DFT results

1. Hg4SnPb3S4 (P3m1): HSE12s (remark: doubtful: it relaxed to a cell whose proportions differ from the given one's by over 8%) volume per atom 29.4 A^3/atom
2. As4S3O (P1, triclinic), +3% biaxial strain in the (001) plane: PET-OMAD-S+D3(BJ) (machine-learned potential) (remark: without LO-TO splitting) highest-frequency Γ mode without LO–TO splitting 488 cm⁻¹
3. Mg2CdZnSe4 (Pmm2): r²SCAN (remark: doubtful) directionally averaged hole effective mass (harmonic mean) 0.480 m_e
4. KNO2 (Imm2, orthorhombic): HSE06 volume per atom 19.0 A^3/atom [expt.: KNO2 (Cm): volume = 18.41 Å³/atom (diffraction)]